First-principles data

r2SCAN+rVV10 gives Hg2SnS4 (I-42m) a lattice thermal conductivity along the a axis at room temperature from the Boltzmann transport equation with r2SCAN of 0.71 W m-1 K-1, a lattice thermal conductivity along the b axis at room temperature (BTE, r2SCAN) of 0.71 W m-1 K-1, a κL along c at room temperature (r2SCAN-BTE) of 0.92 W m-1 K-1, a phonon mean-free-path at a normalised accumulated thermal conductivity of 0.5 at room temperature (Peierls–Boltzmann equation, r²SCAN) of 25.2 nm, an isotropic average of the lattice thermal conductivity tensor at room temperature without isotopic disorder (phonon Boltzmann equation, r2SCAN meta-GGA) of 0.79 W m-1 K-1 and a τ_4ph⁻¹/τ_tot⁻¹ for heat-carrying modes (r2SCAN-BTE, T = 300 K) of 30.6 %.
r2SCAN predicts that chalcopyrite MgGeAs2 has a lattice thermal conductivity along the a axis at room temperature from the Boltzmann transport equation with r2SCAN of 15.28 W m-1 K-1, a lattice thermal conductivity along the b axis at room temperature (BTE, r2SCAN) of 15.28 W m-1 K-1, a κL along c at room temperature (r2SCAN-BTE) of 17.16 W m-1 K-1, a phonon mean-free-path at a normalised accumulated thermal conductivity of 0.5 at room temperature (Peierls–Boltzmann equation, r²SCAN) of 171.3 nm, an isotropic average of the lattice thermal conductivity tensor at room temperature without isotopic disorder (phonon Boltzmann equation, r2SCAN meta-GGA) of 16.27 W m-1 K-1 and a τ_4ph⁻¹/τ_tot⁻¹ for heat-carrying modes (r2SCAN-BTE, T = 300 K) of 9.5 %.
r2SCAN gives MgZn2Te3 (Cc) a lattice thermal conductivity along the a axis at room temperature from the Boltzmann transport equation with r2SCAN of 12.43 W m-1 K-1, a lattice thermal conductivity along the b axis at room temperature (BTE, r2SCAN) of 11.57 W m-1 K-1, a κL along c at room temperature (r2SCAN-BTE) of 12.14 W m-1 K-1, a phonon mean-free-path at a normalised accumulated thermal conductivity of 0.5 at room temperature (Peierls–Boltzmann equation, r²SCAN) of 406.5 nm, an isotropic average of the lattice thermal conductivity tensor at room temperature without isotopic disorder (phonon Boltzmann equation, r2SCAN meta-GGA) of 12.25 W m-1 K-1 and a r2SCAN four-phonon scattering fraction for heat-carrying modes at room temperature of 18.8 %.
r2SCAN+rVV10 gives InGeSe (R-3m) a lattice thermal conductivity along the a axis at room temperature from the Boltzmann transport equation with r2SCAN of 16.17 W m-1 K-1, a lattice thermal conductivity along the b axis at room temperature (BTE, r2SCAN) of 16.17 W m-1 K-1, a κL along c at room temperature (r2SCAN-BTE) of 1.90 W m-1 K-1, a phonon mean-free-path at a normalised accumulated thermal conductivity of 0.5 at room temperature (Peierls–Boltzmann equation, r²SCAN) of 92.9 nm, an isotropic average of the lattice thermal conductivity tensor at room temperature without isotopic disorder (phonon Boltzmann equation, r2SCAN meta-GGA) of 11.93 W m-1 K-1 and a τ_4ph⁻¹/τ_tot⁻¹ for heat-carrying modes (r2SCAN-BTE, T = 300 K) of 13.4 %.
r2SCAN predicts that wurtzite-derived ZnSiN2 has a lattice thermal conductivity along the a axis at room temperature from the Boltzmann transport equation with r2SCAN of 50.80 W m-1 K-1, a lattice thermal conductivity along the b axis at room temperature (BTE, r2SCAN) of 52.64 W m-1 K-1, a κL along c at room temperature (r2SCAN-BTE) of 59.99 W m-1 K-1, a phonon mean-free-path at a normalised accumulated thermal conductivity of 0.5 at room temperature (Peierls–Boltzmann equation, r²SCAN) of 712.3 nm, an isotropic average of the lattice thermal conductivity tensor at room temperature without isotopic disorder (phonon Boltzmann equation, r2SCAN meta-GGA) of 56.33 W m-1 K-1 and a τ_4ph⁻¹/τ_tot⁻¹ for heat-carrying modes (r2SCAN-BTE, T = 300 K) of 3.4 %.
r2SCAN+rVV10 predicts that Mg2CdSe3 (Cc) has a lattice thermal conductivity along the a axis at room temperature from the Boltzmann transport equation with r2SCAN of 5.64 W m-1 K-1, a lattice thermal conductivity along the b axis at room temperature (BTE, r2SCAN) of 4.95 W m-1 K-1, a κL along c at room temperature (r2SCAN-BTE) of 5.48 W m-1 K-1, a phonon mean-free-path at a normalised accumulated thermal conductivity of 0.5 at room temperature (Peierls–Boltzmann equation, r²SCAN) of 122.0 nm, an isotropic average of the lattice thermal conductivity tensor at room temperature without isotopic disorder (phonon Boltzmann equation, r2SCAN meta-GGA) of 5.43 W m-1 K-1 and a τ_4ph⁻¹/τ_tot⁻¹ for heat-carrying modes (r2SCAN-BTE, T = 300 K) of 16.1 %.
r2SCAN predicts that LuMgCrS4 (Imma) (remark: without scattering by spins) has a lattice thermal conductivity along the a axis at room temperature from the Boltzmann transport equation with r2SCAN of 9.44 W m-1 K-1, a lattice thermal conductivity along the b axis at room temperature (BTE, r2SCAN) of 10.59 W m-1 K-1, a κL along c at room temperature (r2SCAN-BTE) of 8.08 W m-1 K-1, an isotropic average of the lattice thermal conductivity tensor at room temperature without isotopic disorder (phonon Boltzmann equation, r2SCAN meta-GGA) of 9.44 W m-1 K-1 and a r2SCAN Boltzmann-transport lattice thermal conductivity κl along the best-conducting direction at room temperature of 10.59 W m-1 K-1.
r2SCAN+rVV10 predicts that MgZnGe2As4 (I-4) has a lattice thermal conductivity along the a axis at room temperature from the Boltzmann transport equation with r2SCAN of 13.58 W m-1 K-1, a lattice thermal conductivity along the b axis at room temperature (BTE, r2SCAN) of 13.58 W m-1 K-1, a κL along c at room temperature (r2SCAN-BTE) of 14.12 W m-1 K-1, a phonon mean-free-path at a normalised accumulated thermal conductivity of 0.5 at room temperature (Peierls–Boltzmann equation, r²SCAN) of 188.0 nm, an isotropic average of the lattice thermal conductivity tensor at room temperature without isotopic disorder (phonon Boltzmann equation, r2SCAN meta-GGA) of 14.05 W m-1 K-1 and a τ_4ph⁻¹/τ_tot⁻¹ for heat-carrying modes (r2SCAN-BTE, T = 300 K) of 9.7 %.
r2SCAN gives Na3OI (Pm-3m) a lattice thermal conductivity along the a axis at room temperature from the Boltzmann transport equation with r2SCAN of 2.33 W m-1 K-1, a lattice thermal conductivity along the b axis at room temperature (BTE, r2SCAN) of 2.33 W m-1 K-1, a κL along c at room temperature (r2SCAN-BTE) of 2.33 W m-1 K-1, a phonon mean-free-path at a normalised accumulated thermal conductivity of 0.5 at room temperature (Peierls–Boltzmann equation, r²SCAN) of 9.0 nm, an isotropic average of the lattice thermal conductivity tensor at room temperature without isotopic disorder (phonon Boltzmann equation, r2SCAN meta-GGA) of 2.33 W m-1 K-1 and a τ_4ph⁻¹/τ_tot⁻¹ for heat-carrying modes (r2SCAN-BTE, T = 300 K) of 16.2 %.
r2SCAN predicts that LiScO2 (R-3m) has a lattice thermal conductivity along the a axis at room temperature from the Boltzmann transport equation with r2SCAN of 6.03 W m-1 K-1, a lattice thermal conductivity along the b axis at room temperature (BTE, r2SCAN) of 6.03 W m-1 K-1, a κL along c at room temperature (r2SCAN-BTE) of 3.65 W m-1 K-1, a phonon mean-free-path at a normalised accumulated thermal conductivity of 0.5 at room temperature (Peierls–Boltzmann equation, r²SCAN) of 6.0 nm, an isotropic average of the lattice thermal conductivity tensor at room temperature without isotopic disorder (phonon Boltzmann equation, r2SCAN meta-GGA) of 5.26 W m-1 K-1 and a τ_4ph⁻¹/τ_tot⁻¹ for heat-carrying modes (r2SCAN-BTE, T = 300 K) of 26.0 %.
When MgZn2Se3 (alloy, P63mc) is measured, the thermal conductivity is 2.287 W/(m K) (295 K, photopyroelectric calorimetry). r2SCAN predicts that MgZn2Se3 (Cc) has a lattice thermal conductivity along the a axis at room temperature from the Boltzmann transport equation with r2SCAN of 12.01 W m-1 K-1, a lattice thermal conductivity along the b axis at room temperature (BTE, r2SCAN) of 10.71 W m-1 K-1, a κL along c at room temperature (r2SCAN-BTE) of 11.87 W m-1 K-1, a phonon mean-free-path at a normalised accumulated thermal conductivity of 0.5 at room temperature (Peierls–Boltzmann equation, r²SCAN) of 153.1 nm, an isotropic average of the lattice thermal conductivity tensor at room temperature without isotopic disorder (phonon Boltzmann equation, r2SCAN meta-GGA) of 11.89 W m-1 K-1 and a τ_4ph⁻¹/τ_tot⁻¹ for heat-carrying modes (r2SCAN-BTE, T = 300 K) of 13.9 %.
r2SCAN predicts that CuIn5Se8 (P-42m) has a lattice thermal conductivity along the a axis at room temperature from the Boltzmann transport equation with r2SCAN of 3.73 W m-1 K-1, a lattice thermal conductivity along the b axis at room temperature (BTE, r2SCAN) of 3.73 W m-1 K-1, a κL along c at room temperature (r2SCAN-BTE) of 3.25 W m-1 K-1, a phonon mean-free-path at a normalised accumulated thermal conductivity of 0.5 at room temperature (Peierls–Boltzmann equation, r²SCAN) of 72.2 nm, an isotropic average of the lattice thermal conductivity tensor at room temperature without isotopic disorder (phonon Boltzmann equation, r2SCAN meta-GGA) of 3.61 W m-1 K-1 and a τ_4ph⁻¹/τ_tot⁻¹ for heat-carrying modes (r2SCAN-BTE, T = 300 K) of 16.0 %.